DFT results

compound & symmetry & case & observed & functional & remark & result \\
\hline
PtAu$_{3}$ intermetallic & P$\bar{6}$m2, #187 & point defect Ag$_{Pt}$, 1 in 9 & - & r²SCAN & - & cell parameter a 2.844 angstrom; cell length c 9.707 angstrom; mean distance between the dopant and its 12 nearest neighbours 2.881 angstrom; relative change in mean atomic volume 0.398 % \\
TeSe & P212121 & (001) surface, 11.2 Å film & - & r²SCAN & - & EA 4.05 eV \\
Ba$_{2}$Pd$_{6}$BAs & C2/m, #12 & neutral point defect H$_{i}$, 30-atom cell, from the pure elements & - & PET-MAD-S 1.6 (machine-learned potential) & - & formation energy E$_{f}$ -0.01 eV \\
sodium lithium iodide (Na$_{4}$LiI$_{5}$) & Immm, #71 & (100)-oriented surface, 6.7 Å film & - & r2SCAN+D4 & - & surface formation energy 0.28 J m-2 \\
Y2Ni6B & Fm-3m & (111) surface, 4.5 Å film & - & r²SCAN & - & ⟨d$_{NN}$⟩ 2.153 angstrom; film thickness (nucleus to nucleus) 2.970 angstrom; minimum interatomic distance 1.980 angstrom \\
Y6TaNbO14 & C2/m & neutral O vacancy (site 4 of 5), 44-atom cell, from the pure elements & - & r2SCAN+D3(BJ) & - & formation energy E$_{f}$ 7.23 eV \\
TaNbWSi6 & Fmm2 & neutral W-on-Si antisite (next to 1 Nb, 5 Si, 3 Ta and 1 W), 27-atom cell & - & r²SCAN & - & D(E) averaged from about 0.4 eV below to about 0.4 eV above E$_{F}$ 0.297 states/eV per atom \\
orthorhombic NiSe$_{2}$ (001) & - & 3.6 Å film & - & LDA & - & D(E) averaged from about 0.2 eV below to about 0.2 eV above E$_{F}$ 0.270 states/eV per atom \\
Sn$_{5}$SSe$_{4}$ (110) & C2/m, #12 & 7.9 Å film & - & r²SCAN & doubtful: the cell, or its vacuum, may be too small for this result & surface formation energy 0.24 J m-2 \\
Ba4CaMg3Ge4 & Pm & - & - & PBEsol & - & formation energy per atom -0.55 eV per atom \\
AuAg intermetallic & Pmma, #51 & (001)-oriented surface, 20.0 Å film & - & HSE06 & doubtful & workfunction 4.81 eV \\
LaPtSiGe & Amm2, #38 & - & - & PET-MAD-S 1.6 (machine-learned potential) & - & bulk modulus K 93 GPa \\
SbN2F5 & Immm & C substituting for N, 1 in 8 & - & rVV10 & - & ΔE$_{sub}$ 4.33 eV \\
Ag$_{2}$HgGeTe$_{4}$ (100) & I$\bar{4}$2m, #121 & 15.8 Å film & - & r²SCAN & - & ⟨d$_{NN}$⟩ 2.661 angstrom; film thickness (nucleus to nucleus) 16.04 angstrom; minimum interatomic distance 2.540 angstrom \\
thallium bromide (TlBr) & P6$_{3}$/mmc, #194 & point defect Hg$_{Tl}$, 1 in 18 & - & r²SCAN & - & cell parameter a 4.523 angstrom; cell length c 8.273 angstrom; mean distance between the dopant and its 6 nearest neighbours 3.229 angstrom; relative change in mean atomic volume -1.179 % \\
orthorhombic Ba$_{2}$SiO$_{4}$ & Pnma, #62 & - & a = 7.507, b = 5.811, c = 10.22 Å (powder XRD, on the paper's own axes) & HSE06 & - & cell parameter a 7.496 angstrom; lattice parameter b 5.811 angstrom; cell length c 10.29 angstrom \\
barium silver gold arsenide (Ba$_{2}$AgAuAs$_{2}$) & P$\bar{6}$m2, #187 & (11$\bar{2}$0)-oriented surface, 6.8 Å film & - & v2-sregTM & doubtful: the gap is so narrow that the bands may be crossed or inverted & calculated smallest direct gap 0.076 eV \\
TiNb$_{7}$ intermetallic & I4/mmm, #139 & point defect Sn$_{Nb}$ (site 2 of 3), 1 in 28 & - & r²SCAN & - & cell parameter a 4.672 angstrom; cell length c 13.20 angstrom; mean distance between the dopant and its 8 nearest neighbours 2.938 angstrom; relative change in mean atomic volume 0.607 % \\
Hf$_{5}$Ru$_{4}$Co intermetallic & P4/mmm, #123 & - & - & MGGAC & - & calculated E$_{gap}$ 0.00 eV \\
Pt2Cu3 & P42/m & (001) surface, 7.6 Å film & - & vdW-DF-C09 & - & D(E) averaged from about 0.2 eV below to about 0.2 eV above E$_{F}$ 0.754 states/eV per atom \\
Ag$_{2}$Cd$_{3}$HgAl$_{2}$S$_{8}$ & Pm, #6 & - & - & r²SCAN & - & calculated E$_{gap}$ 1.26 eV \\
In6AsSb5 & P-1 & Si substituting for Sb (site 3 of 3), 1 in 10 & - & r2SCAN+SOC & doubtful: it includes the strain energy of another functional's geometry & ΔE$_{sub}$ 1.12 eV \\
zircon-type ScVO$_{4}$ & - & - & optical gap 3.49 eV (77 K, lowest band of the luminescence excitation spectrum) & PBE0 & - & calculated largest eigenvalue gap in the neighborhood of the Fermi level 5.015 eV; calculated occupied-unoccupied gap 5.015 eV \\
calcium molybdenum oxide (CaMoO$_{4}$) & I4$_{1}$/amd, #141 & point defect Nb$_{Mo}$, 1 in 6 & - & LDA+U & - & total spin magnetic moment of the cell 1 Bohr magnetons; largest local spin magnetic moment μ$_{spin}$ 0.197 Bohr magnetons \\